DFT results

[r²SCAN] rocksalt TaC (Fm-3m, #225): mean atomic volume = 11.1 Å3/atom [measured: volume = 11.04 Å³/atom (diffraction)]
[r²SCAN] Sr₂TmSbO₆ (P2₁/c, #14): mass per unit volume = 6.78 g/cm3, formation energy with respect to competing phases = -85 meV atom⁻¹ [measured: Sr2TmSbO6 (tetragonal): density = 6.86 g/cm³]
[r²SCAN] Sc₄ZrN₅ (P6₃/mmc, #194): total magnetic moment per atom = 0.00 μ_B/atom
[r²SCAN] Ir₄Si₃Te (P2₁/c, #14): bulk modulus B = 66 GPa
[r²SCAN] Ge₇Si₂₅ (P1, #1), neutral silicon vacancy: change in net magnetic moment per vacancy = 0.03 μB
[r2SCAN+rVV10] NaAgSc₂O₄ (P-3m1, #164): mean atomic volume = 12.5 Å3/atom
[evGW0] TiV₂O₇ (Pa-3, #205): calculated bandgap energy = 4.13 eV
[PBE0] Na₄TiO₄ (Cmcm, #63): total magnetic moment per atom = 0.00 μ_B/atom
[r2SCAN+rVV10] SbSCl (R3m, #160): total magnetic moment per atom = 0.00 μ_B/atom
[r²SCAN] CrTiO₅ (11-1) (Cc, #9), no spin (remark: may be polar): surface energy σ = 0.47 J m-2
[r²SCAN] Ti3In2N (R3m) (remark: the magnetic order is undecided): total magnetic moment per atom = 0.00 μ_B/atom
[r2SCAN+rVV10] RbCa₂Cl₅ (001) (C2/m, #12), another cut: surface energy σ = 0.20 J m-2
[r²SCAN] Pt₂B (Pnnm, #58): bulk modulus B = 250 GPa
[r²SCAN] Sr₃V₂O₇(O₂) (Cm, #8): total magnetic moment per atom = 0.00 μ_B/atom
[r2SCAN+D4] SbSeBr (102) (P2₁/m, #11): surface energy σ = 0.19 J m-2
[r2SCAN+rVV10] In₄N₃ (P-4m2, #115): total magnetic moment per atom = 0.00 μ_B/atom